First-principles data

We ran GGA-PBEsol on VFe intermetallic [No. 11] (remark: not the ground state) and found that its volume is 11.5 Å³/atom. Measurements on VFe (Pm-3m) find a volume of 12.32 Å³/atom (diffraction).
We ran r²SCAN on lead aluminum tantalum oxide (Pb₂AlTaO₆) [No. 225] and found that its lowest optical phonon at the zone centre (negative if imaginary) is 28.75 cm⁻¹.
When Ag2AuTlTiSe4 [P-42m] (on the lattice of Ag2AuTlTiS4) is calculated with r²SCAN, the calculated smallest direct gap is 1.895 eV.
We ran GGA-PBEsol on Zr3ScIn2Al2 [I4mm] and found that its density of states within about 0.4 eV of the Fermi level is 0.745 states/eV per atom, its shear modulus (Hill average) is 54.15 GPa, its Young's modulus (Hill average) is 137.5 GPa, its highest zone-centre vibration of the computed cell is 313.7 cm⁻¹, its energy of mixing from Zr2InAl and Sc2InAl in the P4/mmm structure is 8.767 meV/atom and its Poisson's ratio (Hill average) is 0.270.
We ran GGA-PBEsol on Si2SnGe [Cc] (-2% uniaxial strain along [001]) and found that its volume is 23.5 Å³/atom.
When platinum nickel oxide (PtNiO₄) [No. 12] is calculated with LDA, the volume is 10.3 Å³/atom.
When Li₂ZnSiS₂Se₂ [No. 5] is calculated with r2SCAN+SOC, the energy of formation is -1.07 eV/atom.
When lithium silver chloride (Li₄AgCl₅) [No. 160] (uniaxial [11̄00] strain of +2%, laterally clamped) is calculated with HSE06, the calculated band gap is 4.20 eV.